Computed values

We ran revPBE on 2H-SnS2 (P-3m1) (remark: it relaxed far from the starting structure; of the electrons alone, at long wavelengths) and found that its refractive index (RI) is 2.17 and its Δn is 0.936. When it is measured, the refractive index is 2.16 (at 589 nm, least principal value) and the size of the birefringence is 0.69 (CdI2 type, single crystal, at 690 nm). When olivine LiMnPO4 is calculated with HSE06+D3 (remark: D3 may have made this false; of the electrons alone, at long wavelengths), the refractive index (RI) is 1.68 and the Δn is 0.0170. Experimentally, it has a refractive index of 1.663 (at 589 nm, least principal value) and a size of the birefringence of 0.01 (lithiophilite, single crystal, at 589 nm). We ran revPBE+D3 on chalcopyrite CdGeP2 (I-42d) (remark: of the electrons alone, at long wavelengths) and found that its refractive index (RI) is 3.44 and its Δn is 0.0201. As measured, it has a refractive index of 3.15 (chalcopyrite, at 10600 nm) and a size of the birefringence of 0.0135 (at 2100 nm, optically positive, prism). When celestine (SrSO4) (Pnma) (on the r2SCAN structure) is calculated with r2SCAN with independent particles and r2SCAN's gap, at long wavelengths, the refractive index (RI) is 1.69 and the Δn is 0.0216. When it is measured, the refractive index is 1.622 (celestine) and the size of the birefringence is 0.009 (celestine, at 589 nm, gamma minus alpha). We ran PBE+D3 on NiTa2O6 (P42/mnm) (remark: of the electrons alone, at long wavelengths) and found that its refractive index (RI) is 2.58 and its Δn is 0.0624. When Bi4Si3O12 (I-43d) is calculated with PBE+D3 (remark: of the electrons alone, at long wavelengths), the refractive index (RI) is 2.07 and the Δn is 0.000. Experimentally, Bi4Si3O12 (I-43d) has a refractive index of 2.05 (eulytine, at 589 nm). We ran r2SCAN with spin-orbit coupling, by independent particles and with the shift to HSE06's gap, at 589 nm on CsCl-type CsI (on the r2SCAN+rVV10 structure) and found that its refractive index (RI) is 1.88 and its Δn is 0.000. As measured, it has a refractive index of 1.84 (298 K, Na-activated). When Ca2InNbO6 (P21/c) is calculated with revPBE+D3 (remark: of the electrons alone, at long wavelengths), the refractive index (RI) is 2.18 and the Δn is 0.0329.